Computed values

Task: estimate the HSE06+D3 result for Al₄Te₃SeAt₄ in P1.
Answer: a-axis lattice constant 8.222 angstrom, unit-cell edge length b 8.203 angstrom, c lattice constant 8.631 angstrom, mass density 5.056 g/cm3, ⟨dNN⟩ 2.557 angstrom and shortest Al–X distance (X in the first shell) 2.454 angstrom

Task: estimate the r²SCAN result for LaNi2AsN in Cmcm.
Answer: a-axis lattice constant 3.705 angstrom, unit-cell edge length b 11.37 angstrom, c lattice constant 6.914 angstrom, mass density 7.870 g/cm3, ⟨dNN⟩ 2.163 angstrom and average distance from As to its 6 nearest neighbors 2.399 angstrom
When it is measured, a = 3.716, b = 11.415, c = 6.979 Å (300 K, powder X-ray diffraction, on the paper's own axes).